First-principles data

half-Heusler LiZnAs (F-43m)
functional: DFT (PBEsol)
a: 5.882 angstrom
density ρ: 4.805 g/cc
average nearest-neighbour interatomic distance: 2.547 angstrom
Zn–neighbour distance averaged over the 4 closest atoms: 2.547 angstrom
observed: a = 5.94 Å (C1), density = 4.58 g/cm³ (zincblende)

HfZrCN (P3m1, no. 156)
functional: DFT (PBEsol)
a: 3.189 angstrom
lattice parameter c: 5.484 angstrom
density ρ: 10.17 g/cc
average nearest-neighbour interatomic distance: 2.285 angstrom

AgI (F-43m)
functional: DFT (PBEsol)
a: 6.448 angstrom
density ρ: 5.817 g/cc
average nearest-neighbour interatomic distance: 2.792 angstrom
Ag–neighbour distance averaged over the 4 closest atoms: 2.792 angstrom
observed: a = 6.47 Å (cF8), density = 5.67 g/cm³ (miersite, calculated from X-ray cell)

MgGeN2 (R3m, no. 160), (0001) in-plane biaxial strain of +0.75%
functional: DFT (PBEsol)
a: 3.224 angstrom
lattice parameter c: 16.15 angstrom
density ρ: 4.282 g/cc
average nearest-neighbour interatomic distance: 1.882 angstrom
relative change in the (0001) interplanar spacing: -0.295 %
observed: unstrained MgGeN2 (Pna21): density = 4.41 g/cm³ (X-ray density, X-ray powder diffraction)

tetragonal TlInSe2 (I4/mcm)
functional: DFT (PBEsol)
a: 7.987 angstrom
lattice parameter c: 6.814 angstrom
density ρ: 7.290 g/cc
average nearest-neighbour interatomic distance: 2.817 angstrom
In–neighbour distance averaged over the 4 closest atoms: 2.622 angstrom
observed: a = 8.064, c = 6.833 Å (diffraction), density = 7.18 g/cm³ (tetragonal, single crystal, 293 K)

AlB2-type ZrB2
functional: DFT (PBEsol)
a: 3.155 angstrom
lattice parameter c: 3.511 angstrom
density ρ: 6.191 g/cc
average nearest-neighbour interatomic distance: 2.058 angstrom
Zr–neighbour distance averaged over the 12 closest atoms: 2.530 angstrom
observed: a = 3.17, c = 3.53 Å, density = 6.104 g/cm³

B1 RbH
functional: DFT (PBEsol)
a: 5.927 angstrom
density ρ: 2.759 g/cc
average nearest-neighbour interatomic distance: 2.963 angstrom
observed: a = 6.05 Å (rock salt), density = 2.6 g/cm³ (rock salt, direct determination)

tetragonal PbTiO3 (P4mm, no. 99), P = 15 GPa
functional: DFT (PBEsol)
a: 3.825 angstrom
lattice parameter c: 3.861 angstrom
density ρ: 8.909 g/cc
average nearest-neighbour interatomic distance: 2.016 angstrom
shortest O–X distance (X in the first shell): 1.832 angstrom
maximum first-shell bond length around oxygen: 1.918 angstrom
observed: PbTiO3 (P4mm) at ambient pressure: density = 7.96 g/cm³; PbTiO3 (tetragonal perovskite type, P4mm) at ambient pressure: a = 3.896, c = 4.136 Å

c-BN
functional: DFT (PBEsol)
a: 3.608 angstrom
density ρ: 3.511 g/cc
average nearest-neighbour interatomic distance: 1.562 angstrom
shortest B–X distance (X in the first shell): 1.562 angstrom
maximum first-shell bond length around boron: 1.562 angstrom
observed: a = 3.615 Å (cubic (fcc)), density = 3.47 g/cm³ (cubic, 298 K)

zinc-blende ZnS (F-43m, no. 216), P = 6 GPa
functional: DFT (PBEsol)
a: 5.243 angstrom
density ρ: 4.490 g/cc
average nearest-neighbour interatomic distance: 2.270 angstrom
shortest S–X distance (X in the first shell): 2.270 angstrom
maximum first-shell bond length around sulfur: 2.270 angstrom
volume strain εV: -6.336 %
observed: ZnS (sphalerite, F-43m) at ambient pressure: a = 5.406 Å (synthetic); ZnS (α, cubic, F-43m) at ambient pressure: density = 4.09 g/cm³ (293 K)

MnP-type NiSi (Pnma, no. 62)
functional: DFT (PBEsol)
a: 5.115 angstrom
b-axis length: 3.354 angstrom
lattice parameter c: 5.506 angstrom
density ρ: 6.102 g/cc
average nearest-neighbour interatomic distance: 2.264 angstrom
observed: a = 5.182, b = 3.334, c = 5.619 Å (powder X-ray diffraction, on the paper's own axes), density = 5.99 g/cm³

Ca2N (R-3m), +1.5% biaxial strain in the (0001) plane
functional: DFT (PBEsol)
a: 3.611 angstrom
lattice parameter c: 18.97 angstrom
density ρ: 2.190 g/cc
average nearest-neighbour interatomic distance: 2.422 angstrom
shortest Ca–X distance (X in the first shell): 2.422 angstrom
maximum first-shell bond length around calcium: 2.422 angstrom
observed: unstrained Ca2N (R-3m): a = 3.627, c = 18.972 Å (298 K, diffraction)